Computed values

With PET-MAD-S 1.6 (machine-learned potential), we obtain for orthorhombic Ti4VN5 (No. 71) (remark: without LO-TO splitting) a top zone-centre optical mode of 559 cm^-1. With PET-OMat-S (machine-learned potential), we obtain for the (100) surface plane of tetragonal Zr3Ga2 (No. 127) (7.4-Å-thick slab) a surface energy per unit area of 1.90 J/m2. With LDA, we obtain for the (010) surface plane of monoclinic Sc2InAlN4 (No. 12) (6.4-Å-thick slab) a computed minimum direct energy gap of 0.467 eV. Calculations on the (110) surface plane of zinc blende tin carbide (No. 216) (H-capped slab of thickness 8.9 Å) with PBE+D3 yield a CBM depth below vacuum of 2.70 eV. Calculations on tetragonal Rb2FBr (No. 127) with SevenNet-0 (machine-learned potential) yield a formation energy of -2.17 eV per atom. With PBE, we obtain for a sheet of MoSTe (remark: doubtful) a CBM depth below vacuum of 4.84 eV. With PBE, we obtain for the (11-20) surface plane of rhombohedral AuInTe2 (No. 160) (6.9-Å-thick slab) a surface energy per unit area of 0.19 J/m2. Calculations on the (100) surface plane of orthorhombic MnRuP2 (No. 31) (4.4-Å-thick slab) with PBEsol (remark: doubtful) yield a D(E) averaged from about 0.2 eV below to about 0.2 eV above EF of 1.118 states/eV per atom. With LDA, we obtain for orthorhombic Al2NP (No. 26) (remark: doubtful: it includes the strain energy of another functional's geometry) a formation energy of -0.96 eV per atom. With PBE, we obtain for the (100) surface plane of tetragonal ordered ZnSe0.8Te0.2 (No. 119) (4.1-Å-thick slab) a CBM depth below vacuum of 3.43 eV. Calculations on trigonal Tl2CO (No. 156) with PBE yield a D(E) averaged from about 0.2 eV below to about 0.2 eV above EF of 0.230 states/eV per atom. With PBEsol, we obtain for a N_i× center in tetragonal HfTi2N3 (No. 139) (pure-element reservoirs, 30-atom supercell) an energy of formation of 2.84 eV. With r2SCAN, we obtain for monoclinic PbMg5Te2Se4 (No. 8) a V/N of 29.9 Å^3/atom. Calculations on the (11-20) surface plane of rhombohedral TaNbCN (No. 160) (4.7-Å-thick slab) with PBE yield a vacuum work function of 4.11 eV. Calculations on the (100) surface plane of tetragonal KIn2Ga2 (No. 139) (11.5-Å-thick slab) with PBE yield a vacuum work function of 3.53 eV. Calculations on a C_i× center in trigonal Ti3Co3Ge2Si (No. 143) (pure-element reservoirs, 27-atom supercell) with MACE-MPA-0 (machine-learned potential) yield an energy of formation of 0.80 eV. Experiment gives Cd (P63/mmc) a volume of 21.59 Å³/atom (diffraction). Calculations on hcp cadmium with PET-MAD-S 1.6 (machine-learned potential) (remark: doubtful: it relaxed to a cell whose proportions differ from the given one's by over 8%) yield a V/N of 22.3 Å^3/atom. With HSE06@PBE, we obtain for Ga4N3Cl3 (Cm) a computed minimum direct energy gap of 3.438 eV. With PBE, we obtain for a S_Sb center in rhombohedral InGaAsSb (No. 160) (1 out of 7) (remark: doubtful) a substitution energy of -0.94 eV. With HSE03, we obtain for tetragonal TaNbP2O10 (No. 99) a computed Eg of 4.50 eV. Calculations on tetragonal MgZn2HgTe4 (No. 121) with PBE yield an average electron effective mass of 0.09 m_0. Calculations on the (100) surface plane of tetragonal hafnium oxide (No. 137) (3.5-Å-thick slab) with LDA yield an average distance from each atom to its closest neighbor of 1.964 angstrom, a film thickness measured between the outermost atomic centers of 1.862 angstrom and a minimum atomic pair distance r_min of 1.964 angstrom. With PET-OMAD-S (machine-learned potential), we obtain for In3NPSb (P3m1) a lowest optical phonon frequency at Γ (imaginary shown as negative) of 33.80 cm^-1. Calculations on the (100) surface plane of tetragonal In2AlAs3 (No. 119) (8.4-Å-thick slab) with PBE yield a CBM depth below vacuum of 3.96 eV.